formula, symmetry, system, theory, remark, V/N [Å^3/atom], measured
rutile TiO2, P42/mnm, -, AM05, -, 10.4, volume = 10.41 Å³/atom (diffraction)
CsLi2Sb (cesium lithium antimonide), R-3m, -, HSE06, -, 32.3, -
VW2CN2, C2, at a pressure of 10 GPa, r²SCAN, -, 9.5, -
vacancy-ordered double perovskite Cs2RuBr6, -, -, OFR2, -, 32.3, -
Cu2NiSiO4, P2/m, uniaxial strain ∥ [001]: -0.8%, MACE-MPA-0 (machine-learned potential), -, 10.5, -
InGaPSb, P3m1, -2% biaxial strain in the (0001) plane, GGA-PBEsol, -, 26.2, -
Mg2Pb3S3Se2, R-3m, (10-10) in-plane biaxial strain of +2%, GGA-PBEsol, -, 24.0, -
tetragonal lanthanum fluoride selenide, -, -, GGA-PBEsol, -, 19.9, -
CsRbCaCl4, I4mm, +2.4% biaxial strain in the (001) plane, MS2, -, 35.9, -
Mg3MoP4 (magnesium molybdenum phosphide), Pmn2_1, uniaxial strain ∥ [100]: -1%, PET-OMAD-S (machine-learned potential), -, 23.4, -
MnRh2Al3, P4/mmm, +0.75% biaxial strain in the (001) plane, HSE06, -, 13.8, -
intermetallic PtPdCuSn, I-4m2, -, r²SCAN+SOC, -, 15.4, -
SnSbSe, Pmn2_1, -, r²SCAN, -, 31.1, -
FrMnBr2Cl, Cmcm, -, r²SCAN+rVV10, not the ground state, 31.4, -
Cu2ZnIn2Se5 (copper zinc indium selenide), Cm, -, r²SCANh, -, 24.1, -
Ba3AsCl3, Pm-3m, -, LDA, -, 35.6, -